Simulation summary

* C8H7EuO9S (P-1): r²SCAN+rVV10 mean Bader charge (Eu) 2.24 e, mean Bader charge (H) 0.41 e, mean Bader charge (C) 0.41 e, mean Bader charge (O) -1.30 e, mean Bader charge (S) 3.41 e
* Ca2Mg3Au2 (C2/m, monoclinic): r²SCAN bulk modulus 49 GPa
* Na3NiMn3S8 (R-3m): HSE theoretical band gap 0.00 eV
* La2CuIn (Fm-3m): r²SCAN electrons per atom (filled shells, La 5d) 2.1, band centre from the Fermi level (filled shells, La 5d) -1.74 eV, electrons per atom (filled shells, La 4f) 0.1, band centre from the Fermi level (filled shells, La 4f) -1.06 eV, electrons per atom (filled shells, Cu 3d) 9.7, band centre from the Fermi level (filled shells, Cu 3d) -2.58 eV
* C10H21ClCuN3Si (P-1, triclinic): r²SCAN+rVV10 electrons per atom (filled shells, N 2p) 3.4, band centre from the valence band top (filled shells, N 2p) -4.75 eV, electrons per atom (filled shells, H 1s) 0.6, band centre from the valence band top (filled shells, H 1s) -5.43 eV, electrons per atom (filled shells, Cu 3d) 9.7, band centre from the valence band top (filled shells, Cu 3d) -0.80 eV
* Ni2AuSe3 (P-3m1, trigonal): r²SCAN plasma frequency 2.69 eV, rms Fermi velocity 4.58 ×10⁵ m/s, resistivity times mean free path 34.8 ×10⁻¹⁶ Ω m², lowest plasma frequency 1.94 eV, highest plasma frequency 3.00 eV, resistivity times mean free path along best axis 29.0 ×10⁻¹⁶ Ω m²
* alpha-bismuth(I) iodide (C2/m, monoclinic): r²SCAN+rVV10 energy above hull 13 meV/atom, cohesive energy 2.33 eV/atom, density 6.93 g/cm³, formation energy with spin-orbit coupling -0.292 eV/atom
* Ir2VSi (P4/mmm, tetragonal): r²SCAN absorption of a small sphere in water (400 to 700 nm) 8.5 μm²/μm³, absorption of a small sphere in water (700 to 1350 nm) 5.9 μm²/μm³
* FrNaCdS2 (I-4m2, tetragonal): r²SCAN r2SCAN gap without the coupling 2.10 eV
* Y4PNS2 (P2/m, monoclinic): r²SCAN unscreened plasma energy of free electrons 3.98 eV, least unscreened plasma energy over polarisations 3.68 eV, lowest plasmon 2.02 eV, width of clear window above plasmon 0.00 eV, plasmonic quality −ε1/ε2 at 633 nm 0.06, sunlight absorbed by an opaque piece 55 %
* La8MgHf4O20 (Pm, monoclinic): r²SCAN shifted to the HSE06 gap theoretical onset above band gap 0.00 eV, onset of direct absorption at 10 per μm 1.52 eV, direct absorption at 589 nm 2.4 per μm, efficiency of an ideal solar cell 0.5 μm thick by direct absorption 30.9 %
* Tl2MnGeF6 (Fm-3m, cubic): HSE sizes of the largest moments within atomic spheres (Mn) 4.25 μB
* C6H11N2O4P (C222_1, orthorhombic): r²SCAN+rVV10 mean Bader charge (C) 0.68 e, mean Bader charge (H) 0.07 e, mean Bader charge (P) 3.51 e, mean Bader charge (O) -1.29 e, mean Bader charge (N) -1.62 e
* Ba4UN4 (C2/m, monoclinic): r²SCAN+rVV10 states at Fermi level with spin-orbit coupling 0.31 per eV per atom
* Ba2PdPuO6 (Fm-3m, cubic): r²SCAN nearest neighbours (Pd–O) 2.07 Å, nearest neighbours (Pu–O) 2.13 Å, nearest neighbours (Ba–O) 2.97 Å
* BaCaMg2Ge2 (P-3m1): HSE theoretical band gap 0.00 eV
* NaAg2TcF8 (P2/m, monoclinic): r²SCAN+rVV10 field gradient Vzz (Tc) 6.18 ×10²¹ V/m², field gradient's asymmetry (Tc) 0.39, quadrupole coupling size (Tc) 19.3 MHz, highest NQR line (Tc) 3.17 MHz
* RhPt3Bi4 (P2/m, monoclinic): r²SCAN interband ε2 (3 eV) 12, interband ε2 (5 eV) 7.1
* La2ZnGa (Fm-3m, cubic): r²SCAN states at the Fermi level 0.97 per eV per atom
* calcium titanium trioxide (R-3c, rhombohedral): r²SCAN shifted to the HSE06 gap refractive index at long wavelengths 2.23, electronic permittivity 4.95, refractive index at 589 nm 2.31, birefringence at long wavelengths 0.025, birefringence at 589 nm 0.022, Abbe number 19; vs measured: CaTiO3 (Pnma): electronic permittivity = 5.7 (single crystal, infrared reflectivity fit); CaTiO3 (perovskite, orthorhombic, Pnma): refractive index = 2.38 (at 589 nm), size of the birefringence = 0.002 (single crystal, at 589 nm)
* Hf2MoZn2 (Cmmm, orthorhombic): r²SCAN shear modulus 38.1 GPa, Young's modulus 104 GPa, Poisson ratio 0.37, density 10.9 g/cm³, hydrostatic bulk modulus 127 GPa, universal anisotropy index 0.71
* C8H8Br2N2O3 (Cc): r²SCAN+rVV10 shifted to the HSE06 gap onset of direct absorption at 1 per μm 3.91 eV, theoretical onset above band gap 0.04 eV, onset of direct absorption at 10 per μm 5.81 eV, direct absorption at 589 nm 0.00 per μm, efficiency of an ideal solar cell 0.5 μm thick by direct absorption 0.1 %
* Rb2TbNpO6 (Fm-3m, cubic): r²SCAN shifted to the HSE06 gap (remark: 4f levels left out) refractive index at long wavelengths 2.04, electronic permittivity 4.17, refractive index at 589 nm 2.12, Abbe number 17, onset of direct absorption at 1 per μm 3.89 eV, theoretical onset above band gap 0.82 eV
* NaCrHfS4 (P2/m): r²SCAN mean Bader basin volume (Na) 9.7 Å³, mean Bader basin volume (Cr) 9.8 Å³, mean Bader basin volume (Hf) 12.0 Å³, mean Bader basin volume (S) 29.6 Å³
* Gd2HfN3 (P-3m1, trigonal): r²SCAN electrons per atom (filled shells, Gd 5d) 1.6, band centre from the Fermi level (filled shells, Gd 5d) -3.55 eV, electrons per atom (filled shells, Gd 4f) 7.1, band centre from the Fermi level (filled shells, Gd 4f) -4.79 eV, electrons per atom (filled shells, Hf 5d) 2.1, band centre from the Fermi level (filled shells, Hf 5d) -4.44 eV
* SrPdSnSi2 (I4mm): r²SCAN mean Bader basin volume (Sr) 18.8 Å³, mean Bader basin volume (Pd) 22.7 Å³, mean Bader basin volume (Sn) 25.9 Å³, mean Bader basin volume (Si) 19.7 Å³
* Hf6ZrAl (Amm2, orthorhombic): r²SCAN field gradient Vzz (Zr) -1.60 ×10²¹ V/m², field gradient's asymmetry (Zr) 0.23, quadrupole coupling size (Zr) 6.81 MHz, highest NQR line (Zr) 2.02 MHz, field gradient Vzz (Al) -0.75 ×10²¹ V/m², field gradient's asymmetry (Al) 0.17
* V4WIr5 (P4/mmm): r²SCAN unscreened plasma energy of free electrons 6.48 eV, least unscreened plasma energy over polarisations 5.73 eV, lowest plasmon 13.02 eV, sunlight absorbed by an opaque piece 37 %, daylight through a 10 nm film 11 %, width of hyperbolic range 0.00 eV
* Hf4PdAg (P4/mmm, tetragonal): r²SCAN states at the Fermi level 0.60 per eV per atom
* Ta8Nb3W2 (P-1, triclinic): r²SCAN states at Fermi level with spin-orbit coupling 1.05 per eV per atom, cohesive energy with spin-orbit coupling 7.30 eV/atom
* NbFeIrAl (F-43m, cubic): r²SCAN magnetic moment 0.00 μB per atom
* Ba3Fe(BO3)3 (R-3, rhombohedral): r²SCAN+U bulk over shear modulus 2.06, longitudinal sound speed 5.51 km/s, transverse sound speed 2.99 km/s, mean sound speed 3.34 km/s, Debye temperature 419 K, minimum lattice thermal conductivity 1.1 W/(m K)